As measured, unstrained Ag3AsS3 (R3c) has a = 10.816, c = 8.695 Å (299 K, powder XRD). As measured, unstrained Ag3AsS3 (proustite, R3c) has a density of 5.55 g/cm³ (specific gravity). Within DFT-r2SCAN, proustite (silver thioarsenite) (-2.4% equibiaxial strain in (0001)) is found to have a lattice constant a of 10.46 Å, a lattice constant c of 9.562 Å, a density of 5.441 g/cm³, a mean distance to the nearest neighbour of 2.343 Å, a shortest distance from Ag to its first shell of neighbours of 2.427 Å and a longest distance from Ag to its first shell of neighbours of 2.434 Å.
Within non-SCC DFTB (tight binding), SiO2 in C2 (+2% biaxial strain in the (001) plane, other dimensions held) is found to have an energy relative to the unstrained cell of 6.098 meV/atom and a mean in-plane stress, positive in tension of 2.982 GPa.
Within GFN1-xTB (tight binding), tetragonal In5P4As in I-4m2 is found to have a volume of 26.9 Å³ per atom.
In experiments on GaP0.5As0.5 (alloy, F-43m), the smallest direct gap is 2.04 eV (polycrystal, 1e+17 carriers per cm³, 300 K, electroreflectance). CuPt-ordered Ga2PAs (+1% equibiaxial strain in (0001)) was studied in GW (G₀W₀@PBE), where its calculated smallest direct gap equals 1.663 eV.
orthorhombic Cu2NiMo2Ru3 in C222 (with the lattice vectors of Ru3Co2NiCu2) was studied in SCAN, where its density of states within about 0.2 eV of the Fermi level equals 0.785 states/eV per atom.
Within RPBE, Zn6P3As in R-3m is found to have a density of states within about 0.2 eV of the Fermi level of 0.130 states/eV per atom.
Within DFT-PBEsol, orthorhombic BaSrTi2O6 (BST50) in Amm2 (+1% equibiaxial strain in (001)) is found to have an energy relative to the unstrained cell of 2.532 meV/atom and a mean in-plane stress, positive in tension of 3.524 GPa.
cubic PbCoMn in F-43m (with the lattice vectors of MnCoSb) was studied in DFT-PBEsol, where its mean distance to the nearest neighbour equals 2.538 Å and its mean distance from the Pb site to its 8 nearest neighbours equals 2.538 Å.
LiC in Immm (+1.5% biaxial strain in the (001) plane) was studied in DFT-PBEsol, where its strain normal to the (001) plane equals -0.549 %.
Within HSE06@PBE, rhombohedral AlInO3 in R3m is found to have a calculated smallest direct gap of 4.142 eV.
rhombohedral Hg5SSe4 in R3m (+2% [0001] uniaxial strain) was studied in DFT-PBE, where its volume equals 30.5 Å³ per atom.
orthorhombic Hf2LaKO6 in Amm2 (4 GPa) was studied in DFT-PBEsol, where its calculated smallest direct gap equals 3.647 eV.
A sheet of Mo2SeS3 (+2.4% uniaxial strain along a shortest lattice vector) was studied in DFT-PBE, where its mean electron effective mass equals 0.46 electron masses.
Within PET-OMat-S (machine-learned potential), tetragonal Al2GaInN4 in P-42m (-0.8% [001] uniaxial strain) is found to have an energy relative to the unstrained cell of 0.332 meV/atom and a uniaxial stress, positive in tension of -1.135 GPa.
cubic lithium bismuthide (-2.25% [111] uniaxial strain) was studied in LDA (VWN), where its mean electron effective mass equals 0.36 electron masses.
gray antimony (Sb) was studied in DFT-PBE, where its lowest optical phonon at the zone centre (negative if imaginary) equals 104.1 cm⁻¹.